{"formula": "Al3PAsSb", "sg": "Cm", "xc": "DFT-PBE", "formation energy [eV per atom]": -0.37}
{"formula": "CdMnPI", "sg": "Cm", "case": "+2% biaxial strain in the (001) plane", "xc": "DFT (LDA)", "volume [Å³ per atom]": 24.3}
{"formula": "In3Ga2P4As", "sg": "R3m", "case": "[0001] axis strained uniaxially by +0.75%", "xc": "DFT-PBE", "lattice constant a [Å]": 4.116, "lattice constant c [Å]": 50.91, "density [g/cm³]": 4.554, "mean distance to the nearest neighbour [Å]": 2.477, "shortest distance from As to its first shell of neighbours [Å]": 2.516, "longest distance from As to its first shell of neighbours [Å]": 2.682}
{"formula": "MgGeO3 (magnesium metagermanate)", "sg": "Cm", "xc": "DFT-HSE06", "calculated band gap [eV]": 1.58, "experiment": "MgGeO3 (Pbca): optical gap = 5.68 eV (polycrystal, 295 K, diffuse reflectance)"}
{"formula": "GeSe", "case": "sheet", "xc": "DFT (LDA)", "electron affinity [eV]": 3.66}
{"formula": "TiVO4", "sg": "Cmmm", "case": "constrained to the WVO4 lattice", "xc": "DFT-PBE", "calculated band gap [eV]": 0.00}
{"formula": "WTe2 (tungsten ditelluride)", "case": "freestanding sheet", "xc": "HSEsol", "remark": "doubtful: the step to a band edge, which was taken from another method's bands, may not hold here", "calculated smallest direct gap [eV]": 1.740}
{"formula": "In2S2Te", "sg": "I4_1md", "xc": "DFT-r2SCAN", "density [g/cm³]": 4.348, "mean distance to the nearest neighbour [Å]": 2.532, "lattice constant a [Å]": 7.622, "lattice constant c [Å]": 11.08, "mean distance from the In site to its 4 nearest neighbours [Å]": 2.576}
{"formula": "BaCu2O2", "sg": "I4_1/amd", "case": "-4.5% (100) biaxial strain, out-of-plane dimension fixed", "xc": "CHGNet 0.3.0 (machine-learned potential)", "energy relative to the unstrained cell [meV/atom]": 43.73, "mean in-plane stress, positive in tension [GPa]": -10.99}
{"formula": "MnNiF4", "sg": "Cmmm", "case": "constrained to the FeNiF4 lattice", "xc": "LDA+U", "magnetic moment [μB per atom]": 1.17}
{"formula": "TaMo2N3", "sg": "P-6m2", "xc": "PET-OMat-S (machine-learned potential)", "bulk modulus [GPa]": 337}
{"formula": "InNO3", "sg": "R3m", "xc": "DFT-PBE", "volume [Å³ per atom]": 17.9}
{"formula": "MgAgAs-type TiPtGe", "case": "[001] axis strained uniaxially by +2.4%", "xc": "GW (G0W0 from PBE)", "calculated smallest direct gap [eV]": 2.015}
{"formula": "hexagonal close-packed iridium", "case": "-2% isotropic strain within the (0001) plane", "xc": "GFN1-xTB (tight binding)", "volume [Å³ per atom]": 15.2, "experiment": "unstrained Ir (Fm-3m): volume = 14.15 Å³/atom (diffraction)"}
{"formula": "Li4BaN2", "sg": "I41/amd", "case": "+1% biaxial strain in the (110) plane, other dimensions held", "xc": "PBE+D3(BJ)", "electron effective mass [electron masses]": 0.29}
{"formula": "TiTa2W3", "sg": "P2/m", "xc": "optB88-vdW", "volume [Å³ per atom]": 16.8}
{"formula": "In2GeSiO7", "sg": "Cm", "case": "+3% isotropic strain within the (001) plane", "xc": "DFT-PBE", "volume [Å³ per atom]": 13.3}
{"formula": "cerussite (lead carbonate)", "case": "+2% isotropic strain within the (001) plane", "xc": "DFT-PBE", "remark": "doubtful", "hole mass (harmonic mean over directions) [m_e]": 3.435}
{"formula": "YLuSi2O7", "sg": "C2", "xc": "HSE06@PBE", "calculated band gap [eV]": 6.64}
{"formula": "NbW2Si6", "sg": "C222", "case": "[100] axis strained uniaxially by +3%", "xc": "DFT-r2SCAN", "density of states within about 0.2 eV of the Fermi level [states/eV per atom]": 0.235, "energy relative to the unstrained cell [meV/atom]": 13.81, "uniaxial stress, positive in tension [GPa]": 10.35}
{"formula": "BaCaTi2O6", "sg": "P4/mmm", "case": "+3% (001) biaxial strain, out-of-plane dimension fixed", "xc": "DFT-PBEsol", "mean in-plane stress, positive in tension [GPa]": 11.20}
{"formula": "W4Mo3N7", "sg": "P-6m2", "case": "P-6m2 order with 7% unlike pairs", "xc": "revTPSS", "remark": "doubtful: it includes the strain energy of another functional's geometry", "energy relative to the P-6m2 order with 21% unlike pairs [meV/atom]": 11.66}
{"formula": "Bi2Te3 (bismuth telluride)", "sg": "R-3m", "xc": "PBE+D3(BJ)", "elastic constant C33 [GPa]": 50.48, "elastic constant C44 [GPa]": 35.27, "Poisson's ratio (Hill average)": 0.245, "experiment": "C33 = 47.68 GPa (single crystal, 300 K), C44 = 27.4 GPa (at room temperature, on a single crystal)"}
{"formula": "WS2", "case": "sheet, -0.8% biaxial strain in its plane", "xc": "PET-OMat-S (machine-learned potential)", "lowest optical phonon at the zone centre (negative if imaginary) [cm⁻¹]": 287.7}